{"compound": "Al4Ni3Ru", "space_group": "P4/mmm, #123", "system": "(110)-oriented surface, 6.2 Å film", "method": "N12", "DOS near EF (about ±0.2 eV) [states/eV per atom]": 0.481}
{"compound": "As2FeP2Ru3Y2", "space_group": "C2, #5", "method": "r²SCAN", "cell volume per atom [A^3/atom]": 16}
{"compound": "CLaSi2V2", "space_group": "P4/mmm, #123", "system": "Pb dopant on a Si site (Pb_Si), 1 in 8", "method": "r²SCAN", "ΔE_sub [eV]": 1.8}
{"compound": "LaRhSn", "space_group": "P31m", "system": "Ga substituting for Sn, 1 in 9", "method": "HSE06", "ΔE_sub [eV]": 0.4}
{"compound": "HfNbTa", "space_group": "I4mm, #107", "method": "PET-MAD-S 1.6 (machine-learned potential)", "elastic stiffness coefficient c44 [GPa]": 44.43, "ν_VRH": 0.363, "longitudinal sound velocity vl (polycrystalline) [km s⁻¹]": 3.600, "S-wave velocity of the polycrystalline material [km s⁻¹]": 1.668, "θD from elastic constants [K]": 207.7, "experimental value": "HfNbTa (alloy, Im-3m): Debye temperature 189 K (calorimetric, relaxation calorimetry)"}
{"compound": "IrNbTaTi", "space_group": "F-43m, #216", "system": "neutral Nb on the Ta site (Nb_Ta), 32-atom cell", "method": "LDA", "DOS near EF (about ±0.4 eV) [states/eV per atom]": 0.781}
{"compound": "As2CoRuSr", "space_group": "I-4m2, #119", "system": "neutral Sr monovacancy (V_Sr), 25-atom cell", "method": "BEEF-vdW", "DOS near EF (about ±0.4 eV) [states/eV per atom]": 0.437}
{"compound": "As2Co2CuO8", "space_group": "P-1, #2", "system": "(001)-oriented surface, 6.2 Å film", "method": "r²SCAN+rVV10", "EA [eV]": 6.2}